{"formula": "GdAu2Mg", "sg": "Fm-3m", "xc": "PET-OMat-S (machine-learned potential)", "lowest zone-center optical phonon frequency (negative if imaginary) [1/cm]": 55.81}
{"formula": "RuFeIr4", "sg": "Pmmm", "xc": "DFT (PBEsol)", "lattice parameter a [Å]": 2.682, "b-axis lattice constant [Å]": 3.768, "c lattice constant [Å]": 8.005, "mass per unit volume [g/cm3]": 19.01, "average distance from each atom to its closest neighbor [Å]": 2.633}
{"formula": "CaSn4Se5", "sg": "R-3m", "xc": "PET-OMat-S (machine-learned potential)", "atomic volume [Å³ per atom]": 27.8}
{"formula": "Ta3VCo2", "sg": "Fmm2", "xc": "PET-OMat-S (machine-learned potential)", "formation energy per atom [eV/atom]": -0.18}
{"formula": "CaNiN", "sg": "P4/mmm", "xc": "revTPSS", "calculated band gap Eg [eV]": 0.00}
{"formula": "C9H5N", "sg": "P-1", "case": "+3% biaxial strain in the (010) plane", "xc": "HSE06+D3(BJ)", "remark": "doubtful: the cell may not be fully relaxed", "calculated band gap Eg [eV]": 3.80}
{"formula": "BiTaO4", "sg": "Cmc2_1", "xc": "DFT (LDA)", "calculated band gap Eg [eV]": 2.54, "expt.": "BiTaO4 (phase not stated): band gap 2.7 eV"}
{"formula": "Pb2Zn4SSe5", "sg": "P3m1", "xc": "DFT (PBEsol)", "calculated lowest direct bandgap [eV]": 1.014}
{"formula": "BaSrLi2S2F2", "sg": "P4mm", "xc": "SevenNet-0 (machine-learned potential)", "K0 [GPa]": 51}
{"formula": "TiVMo2O6", "sg": "R3", "case": "-2% uniaxial strain along [0001]", "xc": "DFT (r2SCAN)", "average transverse strain [%]": 0.995}
{"formula": "stishovite (SiO2)", "xc": "DFT (r2SCAN)", "calculated lowest direct bandgap [eV]": 6.482, "expt.": "optical gap 8.75 eV (single crystal, 290 K, optical absorption threshold)"}
{"formula": "SrNiRuGe2", "sg": "I-4m2", "case": "-0.8% biaxial strain in the (100) plane", "xc": "DFT (PBEsol)", "atomic volume [Å³ per atom]": 17.8}
{"formula": "BaPbTe2", "sg": "P4/mmm", "xc": "hybrid DFT (HSE06)", "formation energy per atom [eV/atom]": -1.21}
{"formula": "Cu4SiGeTe6", "sg": "Cm", "case": "-0.8% biaxial strain in the (100) plane", "xc": "DFT (PBEsol)", "atomic volume [Å³ per atom]": 25.5}
{"formula": "Pb2GeZnTe4", "sg": "Cmmm", "xc": "PET-OMat-S (machine-learned potential)", "Hill-averaged shear modulus GH [GPa]": 17.61, "modulus of elasticity (Hill average) [GPa]": 44.55, "Poisson's ratio (Voigt–Reuss–Hill average)": 0.265, "polycrystalline longitudinal sound velocity [km/s]": 2.810, "transverse sound velocity vt of the polycrystalline aggregate [km/s]": 1.589, "Debye temperature (elastic) [K]": 166.3}
{"formula": "Na2Hg2GeSn", "sg": "P-6m2", "xc": "r²SCAN+SOC", "atomic volume [Å³ per atom]": 23.6}
{"formula": "MoTlCl6", "sg": "Fm-3m", "xc": "DFT (r2SCAN)", "atomic volume [Å³ per atom]": 41.4}
{"formula": "CH3F2NOS", "sg": "P-1", "case": "at 0.5 GPa", "xc": "r²SCAN+D3(BJ)-ATM", "calculated lowest direct bandgap [eV]": 5.752}
{"formula": "TaNb2VN4", "sg": "Pmm2", "case": "+2% biaxial strain in the (001) plane", "xc": "DFT (r2SCAN)", "energy relative to the unstrained structure [meV atom⁻¹]": 18.72, "half-trace of the in-plane stress tensor (compression negative) [GPa]": 14.43}
{"formula": "Th2NAsO", "sg": "P1", "xc": "DFT (PBEsol)", "calculated band gap Eg [eV]": 0.65}
{"formula": "ZrPt2S2Se4", "sg": "P3m1", "xc": "vdW-DF", "remark": "doubtful: it includes the strain energy of another functional's geometry", "formation energy per atom [eV/atom]": -0.70}
{"formula": "wurtzite MgTe", "case": "+5.4% shear strain between [1-100] and [11-20]", "xc": "TASK", "conduction-band effective mass [m0]": 0.39}
{"formula": "GdSc2ZnN", "sg": "P4/mmm", "case": "at 7.5 GPa", "xc": "LDA+U", "D(E) averaged from about 0.2 eV below to about 0.2 eV above EF [states/eV per atom]": 0.732, "spin polarisation near the Fermi level [%]": -17.95, "maximum spin magnetic moment on a single atom [μ_B]": 6.956}
{"formula": "Ni8CuRhAl10", "sg": "I4/mmm", "case": "+4.5% biaxial strain in the (001) plane", "xc": "DFT (r2SCAN)", "lattice parameter a [Å]": 4.245, "c lattice constant [Å]": 27.66, "mass per unit volume [g/cm3]": 6.037, "average distance from each atom to its closest neighbor [Å]": 2.521, "minimum distance from Ni to its nearest neighbors [Å]": 2.509, "longest Ni–X distance (X = first-shell neighbor) [Å]": 2.535}
{"formula": "V3Ir2", "sg": "P4/mmm", "xc": "LAK", "calculated band gap Eg [eV]": 0.00}
{"formula": "Ca4Sn2S3O5", "sg": "Pm", "xc": "DFT (r2SCAN)", "conduction-band effective mass [m0]": 0.35}
{"formula": "W2CoIrSi2", "sg": "R-3m", "xc": "r²SCAN+rVV10", "formation energy per atom [eV/atom]": 0.19}
{"formula": "HfTi5Ga2O2", "sg": "Amm2", "xc": "DFT (r2SCAN)", "mass per unit volume [g/cm3]": 7.045, "average distance from each atom to its closest neighbor [Å]": 2.226, "lattice parameter a [Å]": 8.363, "b-axis lattice constant [Å]": 3.165, "c lattice constant [Å]": 10.50}
{"formula": "FePd2Al3", "sg": "P4/mmm", "xc": "DFT (r2SCAN)", "formation energy per atom [eV/atom]": -0.66}
{"formula": "Cd6SnO8", "sg": "Fm-3m", "case": "at 2 GPa", "xc": "GW (G₀W₀@r²SCAN)", "calculated band gap Eg [eV]": 1.11}
{"formula": "V5W2", "sg": "R-3m", "xc": "DFT (r2SCAN)", "atomic volume [Å³ per atom]": 14.0}
{"formula": "Ag3In", "sg": "I4/mmm", "case": "-0.8% uniaxial strain along [001]", "xc": "DFT (r2SCAN)", "D(E) averaged from about 0.2 eV below to about 0.2 eV above EF [states/eV per atom]": 0.273, "mean Fermi speed [10⁵ m/s]": 13.66, "energy relative to the unstrained structure [meV atom⁻¹]": 0.118, "σ_uniaxial (tensile > 0) [GPa]": -0.328}